Calculated properties

| Compound | Symmetry | System | Functional | Result | expt. |
|---|---|---|---|---|---|
| (N2O)(Br2) | #4 | - | r2SCAN+rVV10 | mean atomic volume 22.7 Å^3/atom | - |
| KCo4O5 | #12 | - | r2SCAN+U | maximum atomic magnetic moment μ_max 2.89 μ_B; μ_0M_s 0.11 T; lowest energy among non-FM spin configurations, referenced to FM -67.4 meV per magnetic atom | - |
| KFe4As4 | Cmmm | - | r2SCAN+rVV10 | mean atomic volume 22.7 Å^3/atom | - |
| Ni2F5 | #65 | - | r2SCAN+U | maximum atomic magnetic moment μ_max 1.43 μ_B; μ_0M_s 0.00 T; abs(P(EF)) 0.0 %; lowest energy among non-FM spin configurations, referenced to FM -10 meV per magnetic atom | - |
| Cs3Cu3As2 | #166 | - | HSE | magnetic moment 0.00 μB/atom | - |
| ordered FeSe0.5S1.5 | #6 | - | HSE | computed lowest direct bandgap 2.38 eV | - |
| K3Mn2Sb2As2 | #99 | - | GGA-PBE | maximum atomic magnetic moment μ_max 3.38 μ_B; μ_0M_s 0.00 T; abs(P(EF)) 0.0 %; lowest energy among non-FM spin configurations, referenced to FM -273 meV per magnetic atom | - |
| Li10Ca2O7 | #164 | - | PBEsol, at 300 K with vibrations | atomic volume at 300 K with phonon contributions (PBEsol) 9.50 Å^3/atom | - |
| AlF3 | P42/mnm | - | r²SCAN | mean atomic volume 10.3 Å^3/atom | AlF3 (R-3c): volume = 10.90 Å³/atom (diffraction) |
| LiFeS2 | #122 | - | GGA-PBE | magnetic moment 0.00 μB/atom | - |
| ScCo2 | Fd-3m | - | GGA-PBE | ferromagnetic stabilization energy at fixed geometry 20.2 meV per magnetic atom; Δ(E_↑↓ − E_↑↑) per 1% increase in cell volume 2.58 meV per magnetic atom; excess volume ΔV/V of the FM configuration over the antiparallel configuration 1.44 %; moment magnitude with parallel spin alignment relative to that with antiparallel alignment 1.85 | - |
| Sr3Rh2O7 | I4/mmm | double counting: following, kelvin: 600 | PBEsol+DMFT at 600 K, paramagnetic | Eg (DMFT, paramagnetic) 0.0 eV; correlation-induced mass enhancement calculated with DMFT 1.6; Sommerfeld parameter γ per f.u. in dynamical mean-field theory (DMFT) 40.9 mJ/(mol K²); largest PM-state long-lived site magnetic moment along one axis calculated with DMFT 0.5 μ_B; largest instantaneous local magnetic moment along one axis from DMFT 1.38 μ_B | - |
| Fe4HgBi12 | #204 | - | GGA-PBE | enthalpy of formation 0.20 eV per atom | - |
| Rb3SbS3 | #198 | - | HSEsol | enthalpy of formation -1.06 eV per atom | - |
| Fe3InTe3 | #12 | - | r²SCAN | enthalpy of formation -0.11 eV per atom | - |
| BaSrSb2As | Fmmm | - | GGA-PBE | enthalpy of formation -0.83 eV per atom | - |